Simulation summary

Task: estimate the PBE+D3(BJ) result for RbMg2AsSe in I-4m2, tetragonal (biaxial ε∥ = -1.5%, (001) plane).
Answer: energy relative to the unstrained cell 3.337 meV/atom and mean in-plane stress, positive in tension -1.145 GPa

Task: estimate the PBE+D3(BJ) result for HfPtS2Se2 in C2/m.
Answer: density 7.847 g/cm³, mean distance to the nearest neighbour 2.485 Å, lattice constant a 12.41 Å, lattice constant b 3.659 Å, lattice constant c 5.998 Å and β of the conventional cell 112.2 °

Task: estimate the PBEsol result for TaNb2VO10 in Pm (+2% uniaxial strain along [010], other dimensions held).
Answer: hole mass (harmonic mean over directions) 2.546 m_e, energy relative to the unstrained cell 4.627 meV/atom and uniaxial stress, positive in tension 5.919 GPa

Q: What does MACE-MPA-0 (machine-learned potential) give for Ag9InSnBi in Amm2, orthorhombic (+1.5% uniaxial deformation along [100], cell otherwise fixed)?
A: The energy relative to the unstrained cell is 1.064 meV/atom and the uniaxial stress, positive in tension is 1.122 GPa.

Task: estimate the MACE-MPA-0 (machine-learned potential) result for Nb6GaPb in Pm-3.
Answer: bulk modulus 129 GPa

Task: estimate the PBE+D3 result for Cd5PbS6 in Cm, monoclinic (remark: doubtful).
Answer: hole mass (harmonic mean over directions) 1.510 m_e

Task: estimate the WC result for rock-salt InAs in Fm-3m.
Answer: calculated band gap 0.00 eV
Experimentally, InAs (zinc blende, F-43m) has a band gap of 0.36 eV.

Task: estimate the PBEsol result for ordered Ga0.5Al0.5N in Pmc21, orthorhombic.
Answer: longest distance from Ga to its first shell of neighbours 1.960 Å

Task: estimate the MACE-MPA-0+D3(BJ) (machine-learned potential) result for antimonselite (antimony selenide) (biaxial ε∥ = +1%, (100) plane).
Answer: energy relative to the unstrained cell 0.994 meV/atom and mean in-plane stress, positive in tension 0.573 GPa

Task: estimate the PBEsol+U result for ZrGeO4 in I-4m2.
Answer: elastic constant C33 242.5 GPa, elastic constant C44 32.54 GPa, Poisson's ratio (Hill average) 0.368, longitudinal speed of sound in a polycrystal 6.910 km/s, transverse speed of sound in a polycrystal 3.155 km/s and elastic Debye temperature 453.7 K

Q: What does MACE-MPA-0 (machine-learned potential) give for TiTaO4 in R-3m, rhombohedral?
A: The volume is 10.1 Å³ per atom.

Task: estimate the PBE result for FeNi5O6 in C2/m, monoclinic ((001) in-plane biaxial strain of +2%, no out-of-plane cell relaxation) (remark: not the ground state).
Answer: mean distance to the nearest neighbour 2.116 Å, shortest distance from Fe to its first shell of neighbours 2.087 Å and longest distance from Fe to its first shell of neighbours 2.176 Å

Task: estimate the PBEsol result for Pb2TiNbO6 in P4/mmm, tetragonal.
Answer: volume 12.6 Å³ per atom

Task: estimate the SevenNet-l3i5 (machine-learned potential) result for PtPdNi2Ge4 in Pm (+1% biaxial strain in the (001) plane).
Answer: volume 15.2 Å³ per atom

Task: estimate the PBEsol result for MnP-type FeP in Pnma (+1% biaxial strain in the (001) plane) (remark: not the ground state).
Answer: volume 11.1 Å³ per atom
In the lab, unstrained FeP (Pnma) shows a volume of 11.80 Å³/atom (diffraction).

Task: estimate the non-SCC DFTB (tight binding) result for low quartz (silica) (uniaxial [1-100] strain of +3%).
Answer: lowest optical phonon at the zone centre (negative if imaginary) 91.45 cm⁻¹

Task: estimate the PBE result for Pb2ZrSnO6 in R3m (+1.6% biaxial strain in the (0001) plane).
Answer: electron effective mass 0.35 electron masses

Q: What does LDA give for Ge8S3Se5 in P2/m?
A: The volume is 20.9 Å³ per atom.

Task: estimate the rev-vdW-DF2 result for WSbI in P-6m2.
Answer: density of states within about 0.2 eV of the Fermi level 0.927 states/eV per atom

Q: What does WC give for ordered Ta5Ge1.5Si1.5 in Fmm2, orthorhombic?
A: The density of states within about 0.4 eV of the Fermi level is 0.375 states/eV per atom.

Task: estimate the HSE06 result for vacancy-ordered double perovskite Cs2PdI6.
Answer: calculated band gap 0.49 eV

Q: What does PET-OMAD-S (machine-learned potential) give for In6P2As3Sb in P3m1, trigonal?
A: The elastic constant C44 is 37.53 GPa, the Poisson's ratio (Hill average) is 0.315, the longitudinal speed of sound in a polycrystal is 3.858 km/s, the transverse speed of sound in a polycrystal is 2.004 km/s and the elastic Debye temperature is 236.0 K.

Q: What does r²SCAN give for TiSiO4 in P21?
A: The volume is 20.5 Å³ per atom.

Task: estimate the PBE result for YNbC2 in R-3m, rhombohedral.
Answer: formation energy -0.49 eV per atom